In2GaAlN4 in P3m1, +0.5% biaxial strain in the (0001) plane by HSE06@PBE => calculated min. direct gap 1.522 eV
β-Ge3N4 in P63/m, #176, +2% biaxial strain in the (0001) plane by PBE0@PBE => calculated min. direct gap 3.481 eV
Bi2Te2Se, atomically thin sheet, +2% biaxial strain in its plane by HSE06@PBE => calculated min. direct gap 1.582 eV
ordered ZrS1.75Se0.25 in Pm, #6 by HSEsol => calculated min. direct gap 1.368 eV
CsCl-type TlCl by PBE0 => calculated min. direct gap 3.230 eV; vs experiment: smallest direct gap 3.41 eV (CsCl structure, 4.2 K, X6+ to X6-)
ScGaN2 in R-3m by PBE+D2 => calculated min. direct gap 2.897 eV
zinc-blende ZnTe, +0.8% biaxial strain in the (001) plane by GW (G0W0 from PBE) => calculated min. direct gap 2.183 eV; vs experiment: unstrained ZnTe (cubic, F-43m): band gap 2.25 eV (300 K)
GeBiSbS4, atomically thin sheet by GGA-PBEsol => calculated min. direct gap 0.934 eV
Pb2OFCl in Cmme, #67 by GGA-PBEsol => calculated min. direct gap 2.666 eV
GeSi5N8 in Pm, -2.4% biaxial strain in the (001) plane, other dimensions held by HSE06@PBE => calculated min. direct gap 5.980 eV
ordered In0.4Ga0.6P in R3m, #160 by r2SCAN0 => calculated min. direct gap 2.573 eV; vs experiment: In0.4Ga0.6P (alloy, F-43m): band gap 1.85 eV (approximate, 30-35 nm film made by In ion implantation into GaP(111) and annealing)
Cs2RbBiF6 in Fm-3m, #225 by PBE0@PBE => calculated min. direct gap 7.054 eV
GaTaAs2I2 in Pm, #6, at 1 GPa by HSEsol => calculated min. direct gap 0.871 eV
WSSe, atomically thin sheet, +2% biaxial strain in its plane by r2SCAN+SOC => calculated min. direct gap 1.290 eV
In2GaN3 in Cmc21, #36 by DFT-LDA => calculated min. direct gap 0.272 eV
CaPbHfTiO6 in I-4, +2% biaxial strain in the (110) plane by r2SCAN+rVV10 => calculated min. direct gap 2.993 eV
Al3B5N8 in Pm, #6, at 2 GPa by PBE+D3(BJ) => calculated min. direct gap 2.097 eV
TiGeSi2N4O2 in P1, #1, +2% uniaxial strain along [010] by DFT-LDA => calculated min. direct gap 2.485 eV
Tl2Ga2S3Te, atomically thin sheet by HSE => calculated min. direct gap 1.016 eV
Bi4Sb2Se9, sheet by HSE => calculated min. direct gap 1.239 eV
La2ScAlO6 in P4/mmm by rSCAN => calculated min. direct gap 3.407 eV
ordered Si0.5Ge2.5N4 in Pm, #6 by HSE03 => calculated min. direct gap 3.789 eV
Pb2SbNbO6 in Amm2, #38, -1.2% biaxial strain in the (001) plane by HSE06@PBE => calculated min. direct gap 0.965 eV
Li2TaVO6 in R3, #146, on the lattice of Li2TaNbO6 by revPBE => calculated min. direct gap 2.511 eV
HfZr2GeO8 in Cm, #8 by HSE06@PBE => calculated min. direct gap 5.459 eV
AlN in P63/mmc by HSE => calculated min. direct gap 3.879 eV; vs experiment: AlN (F-43m): smallest direct gap 5.93 eV (film, spectroscopic ellipsometry)
Sn3SiC4 in P-43m by GW (G0W0 from PBEsol) => calculated min. direct gap 2.248 eV
RbKS3 in Cmc21, -1.5% uniaxial strain along [001] by HSE06@PBE => calculated min. direct gap 2.470 eV
In4SbAs2P in P-42m, #111, -3% biaxial strain in the (110) plane by HSE => calculated min. direct gap 0.435 eV
Hf2ZrTiO8 in P2, #3, -0.8% uniaxial strain along [001] by HSE => calculated min. direct gap 4.495 eV
Cd2Sn2SSe3 in R3m, #160 by mBJ => calculated min. direct gap 0.940 eV
Sc2SiGeO7 in Cm by MS2 => calculated min. direct gap 5.185 eV